First-principles data

1. PtRh$_2$S$_4$ (space group I4$_1$/amd), neutral Pt antisite on the Rh site, calculated in a cell of 28 atoms: HSE06 hybrid DFT average DOS within approximately ±0.4 eV of the Fermi level 0.398 states/eV per atom
2. americium oxychloride (AmOCl) (space group P4/nmm), (101)-oriented surface, t$_{film}$ = 13.6 Å: r2SCAN meta-GGA E$_{surf}$ 0.9 J/m^2
3. BaBi$_2$F$_{12}$ (space group P$\bar{1}$), two-dimensional crystal, 2L: r²SCAN+D3(BJ) VBM depth below vacuum 11.1 eV
4. FePt$_3$ (space group P4/mmm), Al atom occupying a Pt lattice site (site 2 of 2), 1-in-24 replacement: SevenNet-0 (machine-learned potential) substitution energy E$_{sub}$ -2.1 eV
5. TiPt$_2$Se$_3$Te$_3$ (space group P3m1), neutral missing Pt atom (next to 3 Se and 3 Te), 36 atoms per supercell, pure elements as reference: MACE-MPA-0 (machine-learned potential) (remark: doubtful: it includes the strain energy of another functional's geometry) formation enthalpy 2.3 eV
6. ZrSc$_7$Si (space group Fmm2): MACE-MPA-0 (machine-learned potential) ΔH$_f$ -0.1 eV atom⁻¹
7. HfPo (space group P6$_3$/mmc): r2SCAN meta-GGA cell volume per atom 25 Å³/atom [experiment: volume 23.95 Å³/atom (diffraction)]
8. Ni$_3$GaTe$_2$ (space group P6$_3$/mmc), two-dimensional crystal, layer number N = 1: r²SCAN+D3(BJ) ΔH$_f$ -0.2 eV atom⁻¹
9. Ba$_6$PtAu$_2$P (space group R3), neutral Au antisite on the P site, calculated in a cell of 40 atoms: DFT (PBEsol) average DOS within approximately ±0.4 eV of the Fermi level 0.712 states/eV per atom
10. RhClI$_2$ (space group C2/m), two-dimensional crystal, layer number N = 1: r²SCAN+D3(BJ) effective mass of electrons 1.75 m₀
11. Ag2PO4 (space group Fddd), (001) surface, 8.9 Å film: HSEsol average DOS within approximately ±0.2 eV of the Fermi level 0.242 states/eV per atom
12. Sc$_6$Ir$_5$Pt (space group Cmmm), (010)-oriented surface, t$_{film}$ = 6.6 Å: r2SCAN meta-GGA average DOS within approximately ±0.2 eV of the Fermi level 0.467 states/eV per atom
13. TiSn$_3$S$_5$Se$_3$ (space group P1), neutral missing S atom (site 3 of 5), 24 atoms per supercell, pure elements as reference: r²SCAN-L (remark: doubtful: it includes the strain energy of another functional's geometry) formation enthalpy 1.6 eV
14. PtAu (space group P6$_3$/mmc): r2SCAN meta-GGA lattice constant a 2.810 Å, unit-cell parameter c 9.559 Å
15. Sc$_2$CuS (space group Cmcm), (110)-oriented surface, t$_{film}$ = 10.5 Å: optB88-vdW average DOS within approximately ±0.2 eV of the Fermi level 0.771 states/eV per atom
16. MoPd$_3$ (space group I4/mmm): HSE06 hybrid DFT theoretical E$_{gap}$ 0.0 eV